compound	space group	case	experiment	functional	remark	result
zinc-blende cadmium sulfide	-	at 2 gigapascals	CdS (zincblende, F-43m) at ambient pressure: band gap 2.4 eV (300 K, direct)	DFT (r2SCAN)	-	calculated Eg^dir 1.504 eV
Al2GaInN4	P-6m2	-	-	DFT (r2SCAN)	-	cell volume per atom 12 Å³ per atom
gallium nitride (GaN)	P-6m2	-	GaN (P63mc): volume 11.52 Å³/atom (diffraction)	DFT (LDA)	-	cell volume per atom 10 Å³ per atom
hexagonal tungsten carbide	P-6m2	at 8 gigapascals	-	DFT-PBE	-	D(E) averaged from about 0.2 eV below to about 0.2 eV above EF 0.142 states/eV per atom; polarization-averaged intraband plasma energy 3.220 eV; in-plane Drude plasma frequency 3.242 eV; c-axis Drude plasma frequency 3.175 eV; bulk resistivity × MFP, directional mean 25.85 10⁻¹⁶ Ω m²; bulk resistivity × MFP, basal plane 24.59 10⁻¹⁶ Ω m²
NbTaLi2O6	R-3	-	-	DFT-PBE	doubtful: it includes the strain energy of another functional's geometry	heat of formation -2.6 eV/atom
Ga5YN6	Cm	-	-	DFT-PBE	-	mh* (harmonic average over directions) 1.380 m₀
anatase titanium dioxide	I41/amd	-	smallest direct gap 3.5 eV (anatase)	RPBE	-	calculated Eg^dir 2.368 eV
Sn2Fe3Mn3	P-6m2	under biaxial strain of +3% in the (0001) plane, other dimensions fixed	-	DFT (r2SCAN)	doubtful: the cell may not be fully relaxed	net magnetization 2.3 μ_B/atom
lithium monosilicide (LiSi)	Fd-3m	-	LiSi (I41/a): formation enthalpy -37 kJ/mol (at 298 K, from hydrogen sorption equilibria)	DFT-PBEsol	-	heat of formation 0.0 eV/atom
CuAsSe2	P-4m2	-	-	DFT-PBEsol	-	D(E) averaged from about 0.2 eV below to about 0.2 eV above EF 0.361 states/eV per atom; mean magnitude of the group velocity on the Fermi surface 3.983 10⁵ m/s
In3ScN4	Pm-3m	+1.2% axial strain in the [111] direction	-	DFT-PBE	-	lattice constant a 4.679 Å; D_calc 7.219 g/cm³; mean nearest-neighbour distance 2.340 Å; shortest In nearest-neighbour distance 2.340 Å; maximum distance from In to its first-shell neighbors 2.340 Å; average lateral strain -0.235 %
WSn2SiO8	R3m	at 2 gigapascals	-	DFT (LDA)	-	calculated Eg^dir 2.222 eV
Ti3NiCu2S8	R-3m	+0.8% (0001) biaxial strain	-	DFT-PBE	-	lattice constant a 7.048 Å; length of lattice vector c 17.39 Å; D_calc 3.902 g/cm³; mean nearest-neighbour distance 2.319 Å; shortest Ti nearest-neighbour distance 2.440 Å; maximum distance from Ti to its first-shell neighbors 2.458 Å
NiN6H12O4	C2/m	-	-	rev-vdW-DF2	-	cell volume per atom 8 Å³ per atom
In2O2ClBr	Pmm2	-	-	DFT (LDA)	-	effective mass of electrons 0.27 m₀
GaInPSb	P2221	-	-	DFT (r2SCAN)	-	heat of formation -0.3 eV/atom